Crystal	Symmetry	Case	Theory	Remark	Result	experimental value
Ni6GaSi	P4/mmm, No. 123	Cu_Ni (next to 4 Ga and 8 Ni), 1 in every 24 substituted	DFT-PBEsol	doubtful	density of states within about 0.4 eV of the Fermi level 0.667 states/eV per atom; spin polarisation near the Fermi level -10.54 %	-
Ca3TiCBi2	P-6m2, No. 187	-	DFT (r2SCAN)	-	density of states within about 0.4 eV of the Fermi level 0.577 states/eV per atom	-
LiBC5	Amm2, No. 38	-	WC	-	density of states within about 0.4 eV of the Fermi level 0.024 states/eV per atom	-
MnV	Pm-3m	-	DFT (LDA)	-	density of states within about 0.4 eV of the Fermi level 0.541 states/eV per atom	-
InAl2	P-3m1	-	DFT (LDA)	-	density of states within about 0.4 eV of the Fermi level 0.427 states/eV per atom	-
Li3TlTe3	Pm-3m, No. 221	neutral V_Tl, 28 atoms per supercell	DFT-PBEsol	-	density of states within about 0.4 eV of the Fermi level 0.472 states/eV per atom	-
HfZr2Ti2N5	I4/mmm	Cl substituting for N (next to 1 Ti and 5 Zr), 20% Cl	DFT-PBE	doubtful: the average over energy may be far from the value at the Fermi level itself, and can even change the other way	density of states within about 0.4 eV of the Fermi level 0.396 states/eV per atom	-
Ti2NBr	P-6m2	F substituting for N, under -1% of biaxial strain in the (0001) plane (on the ordered crystal's own axes), 1 in 9	DFT-PBE	-	density of states within about 0.4 eV of the Fermi level 0.603 states/eV per atom	-
TaTi2SnSe8	P2/m, No. 10	neutral V_Se (site 3 of 4), 24 atoms per supercell	DFT (r2SCAN)	-	density of states within about 0.4 eV of the Fermi level 0.486 states/eV per atom	-
GeSi2C2Sn	P3m1	N substituting for C (next to 1 Si), 25% N	DFT-PBEsol	doubtful	density of states within about 0.4 eV of the Fermi level 0.138 states/eV per atom	-
A15 Cr3Si	-	-	DFT-PBEsol	-	density of states within about 0.4 eV of the Fermi level 0.689 states/eV per atom	-
BaTi2As2O	P4/mmm, No. 123	-	DFT-PBE	-	density of states within about 0.4 eV of the Fermi level 0.607 states/eV per atom	-
TaMo3S6Te2	P-6m2, No. 187	Bi_Te, 1 in every 6 substituted	PBE+D3(BJ)	-	density of states within about 0.4 eV of the Fermi level 0.277 states/eV per atom	-
C40 NbSi2	P6222, No. 180	-	DFT-PBE	-	density of states within about 0.4 eV of the Fermi level 0.332 states/eV per atom	-
SbOBr3	C2/m	neutral Br vacancy (site 3 of 3), 30-atom cell	rVV10	doubtful: the average over energy may be far from the value at the Fermi level itself, and can even change the other way	density of states within about 0.4 eV of the Fermi level 0.364 states/eV per atom	-
VPtSe2Te2	Pm	-	PBE+D3(BJ)	-	density of states within about 0.4 eV of the Fermi level 0.490 states/eV per atom; spin polarisation near the Fermi level 44.80 %; largest spin moment on one atom 1.098 μB	-
PdPtSTe	Pmm2, No. 25	Bi_Pt, Bi doping level: 25%	DFT-PBE	doubtful: the average over energy may be far from the value at the Fermi level itself, and can even change the other way	density of states within about 0.4 eV of the Fermi level 0.257 states/eV per atom	-
Ru2Pt2NiAl5	P4mm, No. 99	-	DFT-PBE	-	density of states within about 0.4 eV of the Fermi level 0.420 states/eV per atom	-
ordered Hf0.5Ti0.5Si	Pmn21, No. 31	neutral V_Ti, 32 atoms per supercell	DFT (r2SCAN)	-	density of states within about 0.4 eV of the Fermi level 0.381 states/eV per atom	-
ordered Mo0.25W0.75Te2	Pm, No. 6	-	LDA+SOC	-	density of states within about 0.4 eV of the Fermi level 0.309 states/eV per atom	-
ordered Mg0.2Cd0.8O	C2/m, No. 12	In_Cd (site 2 of 2), 1 in every 12 substituted	DFT-PBE	-	density of states within about 0.4 eV of the Fermi level 0.044 states/eV per atom	-
Li2F	P-3m1, No. 164	O_F, 1 in every 9 substituted	SCAN	-	density of states within about 0.4 eV of the Fermi level 0.110 states/eV per atom	-
PtAu	R-3m, No. 166	-	DFT-PBEsol	-	density of states within about 0.4 eV of the Fermi level 0.674 states/eV per atom	-
Ni	-	-	DFT-PBEsol	-	density of states within about 0.4 eV of the Fermi level 1.561 states/eV per atom; spin polarisation near the Fermi level -68.16 %; largest spin moment on one atom 0.684 μB	ordered moment = 0.62 μB (for Ni, neutron scattering)
Ge2SiC	P-4m2, No. 115	-	DFT (r2SCAN)	-	density of states within about 0.4 eV of the Fermi level 0.058 states/eV per atom	-
W2MoS9	Cmmm	-	DFT-PBEsol	-	density of states within about 0.4 eV of the Fermi level 0.572 states/eV per atom	-
wilkmanite (Ni3Se4)	-	S_Se (5-fold site), S doping level: 12.5%	vdW-DF-C09	-	density of states within about 0.4 eV of the Fermi level 0.647 states/eV per atom	-
Hf2Zr2WC5	R-3m, No. 166	N_C (next to 6 Zr), N doping level: 6.67%	DFT-PBE	doubtful: the cells may differ in a second way, such as a distortion that only some of them made, so their differences needn't come from the stated change	density of states within about 0.4 eV of the Fermi level 0.226 states/eV per atom	-
WHfS2Te2	P-6m2, No. 187	Cl_Te, 1 in every 8 substituted	PBE+D3(BJ)	-	density of states within about 0.4 eV of the Fermi level 0.381 states/eV per atom	-
ScZrCo4	F-43m	-	revPBE	-	density of states within about 0.4 eV of the Fermi level 1.231 states/eV per atom	-
Al	-	-	DFT (r2SCAN)	-	density of states within about 0.4 eV of the Fermi level 0.364 states/eV per atom	-
TaNbC	P2/m, No. 10	-	DFT (LDA)	-	density of states within about 0.4 eV of the Fermi level 0.404 states/eV per atom	-